Computed values

mBEEF gives CGeSi2 (space group R3m, #160) a DOS near EF (about ±0.2 eV) of 0.134 states/eV per atom. M06-2X predicts that MgCdZn2O4 (space group I-4m2) has a theoretical Eg (direct) of 7.359 eV. GGA-PBEsol gives CaInMg (space group P4/nmm, #129) an E_form of -0.35 eV atom⁻¹. GGA-PBEsol gives AuLaZn (space group P-6m2, #187) a mean atomic volume of 22.3 Å3/atom. rSCAN predicts that BaO8SrW2 (space group I-4, #82) (remark: doubtful: it includes the strain energy of another functional's geometry) has a mixing energy relative to BaWO4 and SrWO4 in the I41/a structure of 10.88 meV/atom. PET-OMAD-S (machine-learned potential) predicts that Mo3Ta2Ti (space group P4/mmm, #123) has an isotropic shear modulus μ (Hill approximation) of 36.72 GPa, an isotropic Young's modulus in the Voigt–Reuss–Hill (VRH) scheme of 103.6 GPa, a C11 of 276.3 GPa, a C12 of 152.7 GPa, a C13 of 152.4 GPa and a C33 of 273.7 GPa. r²SCAN predicts that AuNiZr2 (space group P4mm, #99) has a DOS near EF (about ±0.2 eV) of 0.620 states/eV per atom, an average electron speed at the Fermi level of 4.019 10⁵ m/s, an unscreened plasma energy averaged over polarisation directions of 4.161 eV, an intraband plasma energy for polarisation parallel to the basal plane of 4.195 eV, a c-axis Drude plasma frequency of 4.092 eV and a (ρλ)_avg over directions of 13.46 10⁻¹⁶ Ω m². GGA-PBEsol predicts that Cd3S4Te2Zn3 (space group P3m1, #156) has a C13 of 38.20 GPa, a C33 of 104.2 GPa, a C44 of 17.24 GPa, a ν_VRH of 0.339, a speed of sound (longitudinal, polycrystalline) of 4.113 km/s and a transverse elastic wave velocity in the polycrystal of 2.031 km/s. GGA-PBEsol predicts that GeO4Si (space group Cmmm, #65) has a mean atomic volume of 8.6 Å3/atom. vdW-DF2 gives 2H-indium monoarsenide (ε_[0001] = -1.6%, uniaxial) (remark: without LO-TO splitting) an ω_max(Γ) of 185 cm-1. In the lab, InAs (P63mc) shows a highest zone-centre phonon of 217.2 cm⁻¹ (nanostructure, 78 K, Raman scattering). rMS-RPBEl gives Ti2W (space group I4/mmm) a mean atomic volume of 16.6 Å3/atom. HSE gives Ba4Bi5Zn (space group C2/m, #12) an E_form of -0.82 eV atom⁻¹. GGA-PBEsol predicts that chromium diarsenide (CrAs2) (space group P63/mmc, #194) has a mean atomic volume of 16.7 Å3/atom. GGA-PBEsol gives SnGe3RuP4 (space group P1) a hole eff. mass (directional harmonic avg.) of 1.167 m_0, an isotropic shear modulus μ (Hill approximation) of 68.01 GPa, an isotropic Young's modulus in the Voigt–Reuss–Hill (VRH) scheme of 168.0 GPa, a Γ-point frequency of the computational cell's topmost phonon branch of 395.0 cm-1, a mixing energy relative to Ge4RuP4 and Sn4RuP4 in the P1 structure of 29.44 meV/atom and a ν_VRH of 0.235. GGA-PBEsol predicts that ClHIn (space group I4/mmm, #139) (remark: without LO-TO splitting) has an ω_max(Γ) of 4104 cm-1. HSE gives L10 AuCu (ε_[100] = +2%, uniaxial) a theoretical energy band gap of 0.00 eV. GGA-PBEsol gives Cu2CdSiS4 (space group Pmn21) a mean atomic volume of 18.7 Å3/atom. Experimentally, Cu2CdSiS4 (Pmn21) has a volume of 19.24 Å³/atom (diffraction). MACE-MPA-0 (machine-learned potential) gives Zn4RhCu (space group I4/mmm) a bulk elastic modulus of 90 GPa. r²SCAN+rVV10 gives Au2Ta (space group I4/mmm, #139) a DOS near EF (about ±0.2 eV) of 0.594 states/eV per atom and an average electron speed at the Fermi level of 4.278 10⁵ m/s. r²SCAN predicts that CuHg4 (space group I4/mmm, #139) (remark: without LO-TO splitting) has an ω_max(Γ) of 123 cm-1. optB88-vdW predicts that Nb2TaZr (space group Fm-3m, #225) has an E_form of 0.06 eV atom⁻¹. BEEF-vdW predicts that zircon-type LuPO4 (space group I41/amd) (at 16 GPa) has a theoretical Eg (direct) of 6.764 eV. As measured, LuPO4 (I41/amd) at ambient pressure has an optical gap of 8.6 eV (host exciton creation energy). PET-MAD-S 1.6 (machine-learned potential) gives AuC2Nb4Zn (space group P-6m2, #187) a frequency of the lowest Γ-point optical mode (negative values denote imaginary frequencies) of 58.29 cm-1. GGA-PBEsol predicts that Al3Cu3Se8Si (space group P-4, #81) has an E_form of -0.56 eV atom⁻¹.